Simulation summary

| Crystal | Symmetry | System | expt. | Functional | Remark | Result |
|---|---|---|---|---|---|---|
| Ni5CuSb2 | R3m | R3m order with 25% unlike pairs | - | PBEsol | - | volume 13.4 Å³/atom |
| Ge2NbSi2W | C2/m, No. 12 | at 5 gigapascals | - | PBEsol | - | calculated band gap 0.00 eV |
| Cu2MgTe4Ti | Pmm2, No. 25 | - | - | CHGNet 0.3.0 (machine-learned potential) | - | energy relative to the I-42m order 21.96 meV/atom |
| GaLa6Pb2 | Amm2, No. 38 | - | - | LAK | doubtful: it includes the strain energy of another functional's geometry | energy of formation -0.52 eV/atom |
| ordered TaGa0.75Al0.25 | Pmm2, No. 25 | ε_[001] = +1%, uniaxial | - | r2SCAN | - | volume 16.3 Å³/atom |
| Sn3SeTe2 | P-3m1 | on the lattice of Ge3SeTe2 | - | r2SCAN | - | bulk modulus 79 GPa |
| AsBiTl2 | I-42d, No. 122 | - | - | PET-OMat-S (machine-learned potential) | - | volume 37.3 Å³/atom |
| Al3Hf4 | P6/mmm, No. 191 | biaxially strained by +4.5% in the (0001) plane | - | PBEsol | - | density of states within about 0.2 eV of the Fermi level 0.448 states/eV per atom; energy relative to the unstrained cell 59.46 meV/atom; mean in-plane stress, positive in tension 10.59 GPa |
| CoGeLa | I41md, No. 109 | - | - | r2SCAN | - | energy of formation -0.49 eV/atom |
| Pb6SSeTe4 | Cm, No. 8 | biaxially strained by -1% in the (100) plane | - | PBE0 | - | calculated band gap 1.52 eV |
| Cd2Pb2Se5Sn | P-1, No. 2 | at 4 gigapascals | - | HSE06 | - | calculated band gap 0.73 eV |
| Y4P3Bi | Pm-3m | - | - | MACE-MPA-0 (machine-learned potential) | - | energy of formation -1.32 eV/atom |
| Ag7Cd | Fm-3m | on the lattice of Ag7In | - | N12-SX | - | density of states within about 0.2 eV of the Fermi level 0.247 states/eV per atom |
| AuC12F8N5O3 | C2, No. 5 | - | - | PBEsol | doubtful | mean electron mass 4.48 m_e |
| Ba2O5W | Pnma, No. 62 | [001]–[100] shear strain: +2.25% | unstrained Ba2O5W (Pnma): band gap = 3.9 eV (powder, UV-vis diffuse reflectance) | MS-B86bl | - | calculated band gap 3.08 eV |
| BeSeTeZn | P2221, No. 17 | - | - | PET-OMAD-S (machine-learned potential) | - | energy relative to the Pmm2 order -1.620 meV/atom |